Formula & Space group & Case & Method & Remark & Result & expt. \\
\hline
TaW2SnS8 & - & two-dimensional crystal & DFT (r2SCAN) & - & electronic DOS in a window of about ±0.4 eV centered on the Fermi energy 0.275 states/eV per atom & - \\
AuCuF6 & R-3, rhombohedral & - & PET-MAD-S 1.6+D3(BJ) (machine-learned potential) & - & compression modulus 26 GPa & - \\
YScIr & Pnma, orthorhombic & (001) slab, d_slab = 8.6 Å & r2SCAN+rVV10 & - & electronic DOS in a window of about ±0.2 eV centered on the Fermi energy 0.886 states/eV per atom & - \\
ZrV5Ir2 & P-4m2, tetragonal & - & PET-MAD-S 1.6 (machine-learned potential) & - & Hill-averaged shear modulus GH 89.01 GPa; Hill Young's modulus EH 230.8 GPa; elastic tensor component C11 340.8 GPa; elastic tensor component C12 125.2 GPa; elastic tensor component C13 116.1 GPa; elastic tensor component C33 309.0 GPa & - \\
TaRh2 & I41/amd & (101) surface, 7.6 Å film & DFT (r2SCAN) & - & electronic DOS in a window of about ±0.2 eV centered on the Fermi energy 0.693 states/eV per atom & - \\
Cs2TiBr5I & I4mm, tetragonal & neutral titanium vacancy, 36-atom supercell & evGW@r2SCAN & - & calculated largest eigenvalue gap in the neighborhood of the Fermi level 4.159 eV; calculated energy gap between occupied and unoccupied states 4.159 eV & - \\
MnTiF6 & R-3, rhombohedral & - & DD-r2SCANH & - & calculated largest eigenvalue gap in the neighborhood of the Fermi level 5.386 eV; calculated energy gap between occupied and unoccupied states 5.386 eV; maximum atom-resolved spin moment 4.487 μB & - \\
Sc3In3Ga2N8 & P2/m, monoclinic & substitutional magnesium on the gallium site (site 2 of 2), site fraction 1/4 & r2SCAN+D3(BJ)-ATM & - & ΔE_sub -0.82 eV & - \\
Nb3Ru4In & R-3m, rhombohedral & substitutional copper on the ruthenium site (next to 1 In, 7 Nb and 6 Ru), site fraction 1/16 & DFT (r2SCAN) & - & electronic DOS in a window of about ±0.4 eV centered on the Fermi energy 0.697 states/eV per atom & - \\
Ruddlesden–Popper Sr3Ti2O7 & I4/mmm & Sn substituting for Ti, 1 in 8 & hybrid DFT (HSE06) & - & calculated largest eigenvalue gap in the neighborhood of the Fermi level 3.472 eV; calculated energy gap between occupied and unoccupied states 3.472 eV & undoped Sr3Ti2O7 (I4/mmm): optical gap 3.22 eV (taken as an indirect gap, at an unstated temperature, by photocurrent spectroscopy) \\
Sc3Cu2Ga3 & Cmcm & Sn substituting for Ga (10-fold site), 1 in 18 & DFT (LDA) & - & electronic DOS in a window of about ±0.4 eV centered on the Fermi energy 0.683 states/eV per atom & - \\
Ac2MnNiO6 & C2/m, monoclinic & substitutional lead on the manganese site, site fraction 1/4 & r2SCAN+rVV10 & - & total spin moment per cell 17 μB; maximum atom-resolved spin moment 2.826 μB & - \\
CaSi3 & I4/mmm, tetragonal & substitutional arsenic on the silicon site (site 2 of 2), site fraction 1/48 & DFT (r2SCAN) & - & ΔE_sub -0.45 eV & - \\
Hg3SSe2 & Cmc21 & - & HLE17 & doubtful: the gap is so narrow that the bands may be crossed or inverted & calculated lowest direct bandgap 0.027 eV & - \\
MgTe2 & Pnnm, orthorhombic & (010) slab, d_slab = 7.0 Å & hybrid DFT (HSE06) & - & calculated lowest direct bandgap 1.511 eV & - \\
LaFe2PN & Cmcm, orthorhombic & (100) slab, d_slab = 5.6 Å & r2SCAN+rVV10 & - & γ_surf 2.12 J m-2 & - \\
TaW3Se8 & Imm2 & - & r2SCAN+D3(BJ) & - & unit-cell parameter a 3.337 angstrom; unit-cell parameter b 25.92 angstrom; unit-cell edge length c 5.782 angstrom & - \\
AuCoO2 & R-3m, rhombohedral & neutral cobalt vacancy, 28-atom supercell & BLYP & - & total spin moment per cell 2.99 μB; maximum atom-resolved spin moment 0.308 μB & - \\
Nb2Fe3Al & P6_3/mmc, hexagonal & - & PBEsol+DMFT & - & maximum long-time d-shell magnetic moment in the paramagnetic phase 1.102 μB; largest instantaneous d-electron local moment 2.047 μB; quasiparticle mass renormalization 2.572 & - \\
InGa4BP6 & P1, triclinic & neutral gallium vacancy (site 2 of 4), relative to the pure elements, supercell of 24 atoms & DFT (PBEsol) & doubtful & defect formation energy 3.47 eV & - \\
MnAsSe4 & C2/m & sheet, 1 layer & rVV10 & - & electronic DOS in a window of about ±0.2 eV centered on the Fermi energy 0.354 states/eV per atom; degree of spin polarisation around EF 13.94 %; maximum atom-resolved spin moment 2.730 μB & - \\
LiAlSe2 & I-42d, tetragonal & (110) slab, d_slab = 6.2 Å & DFT (PBEsol) & - & ionization potential 5.96 eV & - \\
Sc4GaAlN2 & P-6m2, hexagonal & (11-20) slab, d_slab = 4.8 Å & hybrid DFT (HSE06) & - & electronic DOS in a window of about ±0.2 eV centered on the Fermi energy 0.340 states/eV per atom & - \\
Mg2Y6C & C2/m & (001) surface, 5.7 Å film & DFT (r2SCAN) & - & electronic DOS in a window of about ±0.2 eV centered on the Fermi energy 1.659 states/eV per atom & - \\
Lu2ZrO5 & - & film with its surfaces parallel to the (001) planes, ~11 Å thick, indexed on the ordered crystal's axes, outermost Lu replaced by Sc & DFT (PBEsol) & - & mean nearest-neighbor separation 2.032 angstrom; thickness between the outermost atoms 8.711 angstrom; nearest-neighbor distance between a substituted site and the rest of the film 1.885 angstrom & - \\
VCrFe10Pd4 & Cmmm, orthorhombic & - & DFT (r2SCAN) & doubtful & electronic DOS in a window of about ±0.4 eV centered on the Fermi energy 0.779 states/eV per atom; degree of spin polarisation around EF -38.18 %; maximum atom-resolved spin moment 3.068 μB & - \\
Ga3PAs2 & - & film with its surfaces parallel to the (010) planes, t_film ≈ 10 Å, surface ∥ parent {10-10}_hex & PBEsol+D3(BJ) & - & calculated Eg 1.02 eV & - \\
Mn4FePtNi4 & P4mm, tetragonal & (110) slab, d_slab = 6.1 Å & DFT (PBEsol) & - & workfunction 4.78 eV & - \\
InAl8 & I4/mmm & (001) surface, 8.0 Å film & DFT (r2SCAN) & - & workfunction 4.32 eV & - \\
3R-CuAlO2 & - & substitutional iron on the aluminum site, site fraction 1/16 & DD-r2SCANH & doubtful & calculated largest eigenvalue gap in the neighborhood of the Fermi level 2.726 eV & - \\
Nb6VPd & I4/mmm, tetragonal & (100) slab, d_slab = 9.1 Å & SG4 & doubtful: it includes the strain energy of another functional's geometry & γ_surf 2.41 J m-2 & - \\
NpSeO5 & - & substitutional nitrogen on the oxygen site (site 3 of 3) in a sheet, 10% N doping & DFT (PBEsol) & - & unit-cell parameter a 4.167 angstrom; unit-cell parameter b 9.629 angstrom; thickness between the outermost atoms 3.442 angstrom; mean distance between the dopant and the closest atom 1.719 angstrom; change in the in-plane area per atom -0.915 % & - \\